Simulation summary

PET-MAD-S 1.6 (machine-learned potential) run on Ti2VC2Si (space group P63mc, no. 186) (remark: without LO-TO splitting) finished: highest optical phonon frequency at Γ = 643 cm-1
r2SCAN+D3(BJ) run on In4TeSeS2 (space group P3m1, no. 156) finished: direction-averaged hole mass mh (harmonic mean) = 0.358 mₑ, Voigt–Reuss–Hill shear modulus = 15.40 GPa, Young's modulus (Voigt–Reuss–Hill average) = 38.80 GPa, elastic modulus C11 = 70.59 GPa, elastic modulus C12 = 23.63 GPa
DFT-r2SCAN run on Zr2PtNiSi4 (space group Pm, no. 6) finished: density of electronic states g(E) within roughly 0.2 eV on either side of the Fermi level = 0.265 states/eV per atom
rev-vdW-DF2 run on MgZnCl4 (space group P-4m2, no. 115), uniaxially strained by +2% along [110], zero transverse strain finished: calculated minimum vertical band gap = 3.921 eV
HSE03 run on KTiOSe (space group Pmm2) finished: largest atomic spin magnetic moment = 0.873 Bohr magnetons
DFT-PBEsol run on MnZn4Se5 (space group R3m, no. 160) finished: largest atomic spin magnetic moment = 4.262 Bohr magnetons
AM05 run on AlN (space group P-6m2) (remark: doubtful: the gap is so narrow that the bands may be crossed or inverted) finished: calculated minimum vertical band gap = 1.476 eV; vs lab value: AlN (F-43m): smallest direct gap 5.93 eV (film, spectroscopic ellipsometry)
GFN1-xTB (tight binding) run on CuPt-ordered InGaP2 (space group R3m), +2% biaxial strain in the (0001) plane, other dimensions held finished: lowest zone-center optical phonon frequency (negative if imaginary) = 57.45 cm-1